Simulation summary

MACE-MPA-0 (machine-learned potential) run on LaGa2 in P6/mmm, #191 finished: volume = 24.2 Å³ per atom; vs expt.: volume 23.71 Å³/atom (diffraction)
DFT-PBE run on Sc3GaC in Pm-3m, #221 (remark: without LO-TO splitting) finished: highest zone-center phonon = 466 cm⁻¹
AM05 run on Al2HfCN2 in I4/mmm, #139 finished: density of states within about 0.2 eV of the Fermi level = 0.028 states/eV per atom
SCAN run on Ti2W3 in Fmmm, #69, -1.5% biaxial strain in the (010) plane finished: density of states within about 0.2 eV of the Fermi level = 1.033 states/eV per atom
MACE-MPA-0 (machine-learned potential) run on MnMgOS in Cm finished: volume = 16.5 Å³ per atom
PET-OMat-S (machine-learned potential) run on Mn2Fe5NiB4 in Pm, #6 finished: formation energy = -0.29 eV per atom
DFT (LDA) run on SrO2 in I4/mmm, on the lattice of SrN2 finished: calculated smallest direct gap = 2.382 eV
DFT-PBE run on Ti2CoCu in P4/mmm, #123, +1% biaxial strain in the (100) plane finished: density of states within about 0.2 eV of the Fermi level = 1.214 states/eV per atom, mean Fermi velocity = 2.407 10⁵ m/s, spin polarisation near the Fermi level = 4.20 %, largest spin moment on one atom = 0.543 μB
DFT-PBEsol run on ordered Ta0.25Nb0.75Se2 in Cmmm, #65 finished: lowest optical phonon at the zone centre (negative if imaginary) = 12.75 cm⁻¹
hybrid DFT (HSE06) run on baddeleyite-type TiO2 in P21/c finished: calculated smallest direct gap = 3.828 eV; vs expt.: TiO2 (anatase, I41/amd): smallest direct gap 3.5 eV
DFT-PBE run on WMoN2 in P3m1 finished: volume = 10.2 Å³ per atom
HSE06+D3(BJ) run on ZnV2O6 in C2, at 5 GPa finished: calculated smallest direct gap = 3.614 eV; vs expt.: ZnV2O6 (C2/m) at ambient pressure: smallest direct gap 2.6 eV (powder, diffuse reflectance)
rev-vdW-DF2 run on Pd2Se3S in P21, +0.5% uniaxial strain along [010] finished: energy relative to the unstrained cell = 0.230 meV/atom, uniaxial stress, positive in tension = 0.688 GPa
DFT-PBE run on Ti in Im-3m, #229 finished: density of states at the Fermi level = 2.199 states/eV per atom, mean Fermi velocity = 2.993 10⁵ m/s
DFT-PBE run on Sb2S2Te in I4/mmm, #139, at 6 GPa (remark: doubtful) finished: density of states within about 0.2 eV of the Fermi level = 0.111 states/eV per atom
DFT (r2SCAN) run on V2MoRu in Fm-3m, #225, at 4.5 GPa finished: lowest optical phonon at the zone centre (negative if imaginary) = 209.4 cm⁻¹